[r2SCAN+rVV10] Ni2PdPt3Sb6 [R-3]: mean atomic volume = 19.4 Å³/atom
[PBEsol] NbScO4 [C2/c, monoclinic]: mean atomic volume = 10.8 Å³/atom
[PBEsol] CrB4 [Immm, orthorhombic], +0.8% uniaxial strain along [100]: mean atomic volume = 7.3 Å³/atom [lab value: unstrained CrB4 (Immm): volume = 7.48 Å³/atom (293 K, diffraction)]
[GFN1-xTB (tight binding)] Al3BAs4 [R3m]: mean atomic volume = 19.6 Å³/atom
[optB88-vdW] Ti3NbCN3 [P4mm]: mean atomic volume = 10.1 Å³/atom
[GAM] PtWZr6 [I4/mmm, tetragonal], -2.4% uniaxial strain along [110]: mean atomic volume = 21.0 Å³/atom
[SevenNet-l3i5 (machine-learned potential)] Sn2Cd2S3Se [Cm, monoclinic]: mean atomic volume = 26.4 Å³/atom
[PET-MAD-S 1.6 (machine-learned potential)] BeCd4S2Te3 [R3m]: mean atomic volume = 28.5 Å³/atom